According to PBE, BaZnAsF in P4/nmm (remark: doubtful: the gap is so narrow that the bands may be inverted) has a hole eff. mass (directional harmonic avg.) of 0.393 m_e.
At the PET-OMat-S (machine-learned potential) level, Cd2ZnS3 in Imm2 (at 3 GPa) shows a V/N of 22.9 A^3/atom.
At the r2SCAN level, the yttrium scandium indium nitride Y₂ScInN₄ in I4/mmm shows a V/N of 13.5 A^3/atom.
At the PBE+D3(BJ) level, the hafnium zirconium chloride HfZrCl₆ in P312 (pressure: 6 GPa) shows a V/N of 20.5 A^3/atom.
According to PBE, AuBiTeSe in R3m has a DOS near E_F (about ±0.2 eV) of 0.307 states/eV per atom and a mean Fermi speed of 7.030 10⁵ m/s.
At the RPBE level, a sheet of V2SiO2 (remark: doubtful) shows a work function of 5.25 eV.
According to PBEsol, tetragonal lead titanate (remark: without LO-TO splitting) has a highest-frequency Γ mode without LO–TO splitting of 653 cm^-1. In experiments on it, the highest zone-centre phonon is 626.8 cm⁻¹ (tetragonal perovskite, ceramic, 300 K, unpolarised Raman).
At the LDA level, VSeTe in P-3m1 (P-3m1 order with 10% unlike pairs) shows a V/N of 21.8 A^3/atom.
According to PBEsol, Li₂La intermetallic in Fd3̄m has a V/N of 25.3 A^3/atom.
At the PBE level, Ru₂Co₄NiPt intermetallic in P2/m (ε_biax = +3% in the (010) plane, all other strains zero) shows a magnetization M of 1.11 Bohr magnetons per atom.
According to MS2, AgI (silver iodide) in Pm3̄m has a V/N of 26.9 A^3/atom. Measurements on AgI (P6mm) find a volume of 34.45 Å³/atom (diffraction).
According to PBE, Ni₂SiGe in P4/mmm has a DOS near E_F (about ±0.2 eV) of 0.478 states/eV per atom.
According to PBEsol, the ruthenium germanide RuGe in Pm3̄m has a V/N of 13.5 A^3/atom.
At the PBEsol level, WRe intermetallic in Cmmm (biaxially strained by +1% in the (100) plane) shows a lattice parameter a of 3.081 Å, a b lattice parameter of 4.480 Å, a lattice parameter c of 4.439 Å, a density ρ of 20.06 g/cm^3, an average nearest-neighbor distance ⟨d_NN⟩ of 2.702 Å and a smallest first-neighbour distance of tungsten of 2.702 Å.
According to HSE06, a sheet of SnGeO4 (+0.8% uniaxial strain along a shortest lattice vector) has a calculated lowest direct bandgap of 4.810 eV.
At the AM05 level, Ge₃Si₂C in P3m1 shows a calculated E_gap of 0.00 eV.
According to PBE+U, the lithium copper cobalt oxide LiCuCoO₂ in Pnma has a lattice parameter a of 5.884 Å, a b lattice parameter of 2.955 Å and a lattice parameter c of 12.03 Å.
According to GW (G0W0 from LDA), 2H-tungsten diselenide in P6₃/mmc (biaxially strained by -1% in the (0001) plane) (remark: doubtful) has a calculated E_gap of 1.16 eV. In experiments on unstrained WSe2 (2H, P63/mmc), the band gap is 1.2 eV.
At the MACE-MPA-0 (machine-learned potential) level, Li₂O (lithium oxide) in Fm3̄m (remark: without LO-TO splitting) shows a highest-frequency Γ mode without LO–TO splitting of 445 cm^-1. Measurements on it find a highest zone-centre phonon of 520 cm⁻¹ (antifluorite, powder, Raman spectroscopy).
According to PBE, B₃AlAs₂Bi₂ in Cm has a mean distance d_avg of the 4 nearest atoms from the B site of 2.286 Å.
According to r2SCAN, TaAl intermetallic in R3̄m has a DOS near E_F (about ±0.2 eV) of 0.579 states/eV per atom and a mean Fermi speed of 5.020 10⁵ m/s.
According to PBE, BaSrTiZrO₆ in F4̄3m has a V/N of 13.8 A^3/atom.
At the LDA level, GeBiSbS₄ in I4̄m2 shows a V/N of 22.8 A^3/atom.
At the PBE level, stannite copper manganese tin sulfide shows a DOS near E_F (about ±0.2 eV) of 0.146 states/eV per atom, a spin polarization around the Fermi energy of 20.78 % and a maximum spin magnetic moment on a single atom of 3.917 μ_B. Experiment gives it an ordered moment of 4.28 μB (single crystal, for Mn, 2 K, single-crystal neutron diffraction).